DFT results

[DFT-PBEsol] trigonal Ga2Al2SrBaO8 (P-3), (0001)-plane biaxial strain: -0.5%: static ε_r = 19
[r2SCAN+rVV10] trigonal SnGaIO6 (P312): E_form = -1.1 eV atom⁻¹
[SevenNet-l3i5 (machine-learned potential)] monoclinic barium bismuthate (C2/m), biaxially strained by +2% in the (001) plane, cell otherwise fixed: strain energy = 9.824 meV per atom, average in-plane stress (tensile positive) = 4.395 GPa
[optB88-vdW] orthorhombic potassium niobate (Amm2), (010)-plane biaxial strain: -0.8%: cell volume per atom = 13 Å³/atom [experiment: unstrained KNbO3 (Amm2): volume = 12.94 Å³/atom (diffraction)]